Task: estimate the HSEsol result for PdSeS [#29] ((001)-plane biaxial strain: +0.8%).
Answer: calculated energy gap 0.26 eV
Measurements on unstrained PdSeS (alloy, Pbca) find a band gap of 0.65 eV.

Task: estimate the PBE0 result for potassium niobate (KNbO3) [#38].
Answer: calculated energy gap 4.03 eV